DFT results

At the RS-DDH level, Lu2C3N6 (space group R-3c) (+1.6% uniaxial strain along [1-100], other dimensions held) shows a calculated band gap of 6.31 eV.

At the HISS+SOC level, Sb3GaSe2S2Te2 (space group Cm) shows a calculated band gap of 1.06 eV.

At the r2SCAN meta-GGA level, kesterite Cu2CdGeSe4 (space group I-4) shows a calculated band gap of 0.16 eV. In experiments on Cu2CdGeSe4 (I-42m), the band gap is 1.14 eV (powder, external quantum efficiency edge).

According to HSE06 hybrid DFT, Zn2Cd2SeTe3 (space group Amm2) has a calculated band gap of 1.33 eV.